DFT results

With LDA, we obtain for Y4P2S3 (space group #187) a lattice constant a of 8.051 Å and a lattice constant c of 3.745 Å.

Calculations on a sulfur-for-chlorine substitution (SCl) (site 1 of 2) in alpha-MoCl3 (substitution level 1/24) with rVV10 yield a lattice constant a of 6.141 Å, a lattice constant b of 9.861 Å, a lattice constant c of 6.285 Å, a mean distance from the doped site to its 2 nearest neighbours of 2.274 Å and a change in volume per atom of -0.197 %.

Calculations on Al5P3As2 (space group #160) with PBEsol yield a lattice constant a of 3.927 Å, a lattice constant c of 48.10 Å, a density of 2.928 g/cm³, a mean distance to the nearest neighbour of 2.390 Å and a shortest distance between two atoms of 2.370 Å.

Calculations on a copper-for-cobalt substitution (CuCo) in NiCoFe2 (space group #123) (25% Cu substitution) with PBE yield a lattice constant a of 2.930 Å, a mean distance from the doped site to its 14 nearest neighbours of 2.641 Å and a change in volume per atom of 0.567 %.

With PBE, we obtain for WAs2 (space group #12) a lattice constant a of 9.167 Å, a lattice constant b of 3.350 Å and a lattice constant c of 7.743 Å. As measured, WAs2 (C2/m) has a = 9.079, b = 3.318, c = 7.692 Å (on the paper's own axes).

Calculations on an aluminum-for-tin substitution (AlSn) in SnPbF4 (space group #20) (substitution level 1/4) with PBEsol yield a lattice constant a of 7.227 Å, a lattice constant b of 7.298 Å, a lattice constant c of 7.807 Å, a mean distance from the doped site to its 4 nearest neighbours of 1.706 Å and a change in volume per atom of -2.229 %.

With PBEsol, we obtain for In2BSb3 (space group Imm2) a lattice constant a of 4.224 Å, a lattice constant b of 12.85 Å, a lattice constant c of 6.211 Å, a density of 5.965 g/cm³, a mean distance to the nearest neighbour of 2.469 Å and a shortest distance between two atoms of 2.273 Å.

With PBE, we obtain for a bismuth-for-tellurium substitution (BiTe) in Pb3SSeTe (space group #156) (substitution level 1/4) a lattice constant a of 4.409 Å, a lattice constant c of 10.90 Å, a mean distance from the doped site to its 6 nearest neighbours of 3.216 Å and a change in volume per atom of -0.403 %.

Calculations on TaMo2TiS8 (space group #25) with r²SCAN+D3(BJ) yield a lattice constant a of 3.239 Å, a lattice constant b of 12.16 Å and a lattice constant c of 5.655 Å.

With PBE+D3(BJ), we obtain for MoTe2 (space group P21/m) a lattice constant a of 6.337 Å, a lattice constant b of 3.469 Å, a lattice constant c of 13.27 Å, a density of 8.019 g/cm³, a mean distance to the nearest neighbour of 2.729 Å and a β of the conventional cell of 94.06 °. Experiment gives it a = 6.32, b = 3.469, c = 13.86 Å (1T' monoclinic, single crystal, 300 K, single-crystal X-ray diffraction, on the paper's own axes) and a density of 7.67 g/cm³ (β, monoclinic).

With PBE, we obtain for Ru2GeSi (space group P21) a lattice constant a of 4.807 Å, a lattice constant b of 4.816 Å, a lattice constant c of 4.825 Å, a density of 9.005 g/cm³, a mean distance to the nearest neighbour of 2.427 Å and a β of the conventional cell of 91.05 °.

Calculations on wurtzite MgO with r²SCAN yield a lattice constant a of 3.289 Å, a lattice constant c of 5.033 Å, a density of 2.839 g/cm³, a mean distance to the nearest neighbour of 1.971 Å and a shortest distance between two atoms of 1.971 Å. As measured, MgO (periclase, Fm-3m) has a density of 3.56 g/cm³.